First-principles data

In the lab, unstrained CaAl2O4 (P21/c) shows a volume of 12.76 Å³/atom (diffraction). At the r2SCAN meta-GGA level, CaAl2O4 (calcium monoaluminate) [P21/m] (ε_biax = -0.8% in the (001) plane) shows a volume of 10.2 Å³ per atom.

At the PET-OMat-S (machine-learned potential) level, Sn2Cd2AsP2Sb [C2] shows a volume of 29.4 Å³ per atom.

As measured, unstrained Li3N (P6/mmm) has a volume of 11.36 Å³/atom (diffraction). According to DFT (PBEsol), Li3N (trilithium nitride) [Pm-3m] (-1.5% [001] uniaxial strain) has a volume of 14.1 Å³ per atom.

At the DFT (PBEsol) level, Ga2SbS4 [I4/m] (+1.6% biaxial strain in the (001) plane) shows a volume of 23.1 Å³ per atom.

At the EAM (force field) level, Mo8Pd [I4/mmm] shows a volume of 15.7 Å³ per atom.

At the HSE06 hybrid DFT level, MnCaCs2Br6 [P-3m1] shows a volume of 37.3 Å³ per atom.

In experiments on unstrained TaC (Fm-3m), the volume is 11.04 Å³/atom (diffraction). At the HSEsol level, rock-salt tantalum monocarbide (+3% [110] uniaxial strain) shows a volume of 11.0 Å³ per atom.

According to PET-MAD-S 1.6 (machine-learned potential), Ru3WSi4 [R3] has a volume of 13.4 Å³ per atom.

At the DFT-LDA level, AgIn2PSe2 [I-4m2] shows a volume of 26.2 Å³ per atom.

According to Tersoff (force field), ordered Ge0.25Si0.75 [Cmcm] (ε_biax = -2.25% in the (001) plane) has a volume of 20.0 Å³ per atom.

According to DFT-LDA, RbAsF4 [C2] has a volume of 16.8 Å³ per atom.

At the DFT (PBEsol) level, CdSr2O3 [Imm2] (ε_biax = +0.8% in the (001) plane) shows a volume of 15.7 Å³ per atom.

At the DFT (PBEsol) level, Co5Al4Ge [P4/mmm] shows a volume of 11.4 Å³ per atom.

Experiment gives Cu2O (Pn-3m) a volume of 12.96 Å³/atom (diffraction). At the PET-OMat-S+D3(BJ) (machine-learned potential) level, Cu2O [Pn-3m] shows a volume of 12.7 Å³ per atom.

At the PET-MAD-S 1.6 (machine-learned potential) level, Cd2Sn2AsBiSb2 [C2] shows a volume of 33.9 Å³ per atom.

Experiment gives W2B (I4/mcm) a volume of 12.26 Å³/atom (diffraction). At the PET-OMat-S (machine-learned potential) level, W2B (tungsten hemiboride) [I4/mcm] shows a volume of 12.4 Å³ per atom.